HSE06 run on indium aluminum phosphide (InAl3P4) (space group #121) finished: theoretical lowest direct bandgap = 2.39 eV, theoretical band gap including spin-orbit coupling = 2.33 eV, ρ = 3.06 g/cc, decomposition energy ΔEd (compound minus competing phases) = 5 meV atom⁻¹
r²SCAN run on NaAlF4 (space group Cmcm) finished: theoretical lowest direct bandgap = 7.77 eV
HSE06 run on Ca2OBr2 (space group #11) finished: theoretical lowest direct bandgap = 5.32 eV
r²SCAN+rVV10 run on ZnBeTe2 (space group P-4m2) finished: theoretical lowest direct bandgap = 2.39 eV
HSE06 run on TiGeO4 (space group #109) finished: theoretical lowest direct bandgap = 3.20 eV, ρ = 5.21 g/cc
HSE06 run on strontium lanthanum aluminum oxide (SrLaAl3O7) (space group #35) finished: theoretical lowest direct bandgap = 6.27 eV
HSE06 run on copper cadmium zinc oxide (Cu4CdZnO8) (space group #82) finished: theoretical lowest direct bandgap = 1.83 eV
HSE06 run on lithium palladium carbide (Li2PdC6) (space group #166) finished: theoretical lowest direct bandgap = 4.14 eV, ρ = 2.29 g/cc, decomposition energy ΔEd (compound minus competing phases) = 928 meV atom⁻¹
HSE06 run on PtSiS (space group #29) finished: theoretical lowest direct bandgap = 2.41 eV, theoretical band gap including spin-orbit coupling = 1.89 eV, ρ = 8.79 g/cc, decomposition energy ΔEd (compound minus competing phases) = -53 meV atom⁻¹
HSE06+D3 run on AgAlP2S6 (space group P-31c) finished: theoretical lowest direct bandgap = 3.23 eV, ρ = 3.30 g/cc, decomposition energy ΔEd (compound minus competing phases) = 6 meV atom⁻¹
r²SCANh run on Sn3GeS4 (space group #146) finished: theoretical lowest direct bandgap = 2.24 eV, theoretical band gap including spin-orbit coupling = 2.17 eV, ρ = 4.33 g/cc, decomposition energy ΔEd (compound minus competing phases) = 61 meV atom⁻¹ [lab value: Ge0.25Sn0.75S (Pnma): smallest direct gap 1.31 eV (nanostructure, diffuse reflectance), band gap 1.27 eV (nanostructure, diffuse reflectance)]
HSE06 run on Sr2Dy2CuAuTe6 (space group #11) (remark: 4f levels left out) finished: theoretical lowest direct bandgap = 1.21 eV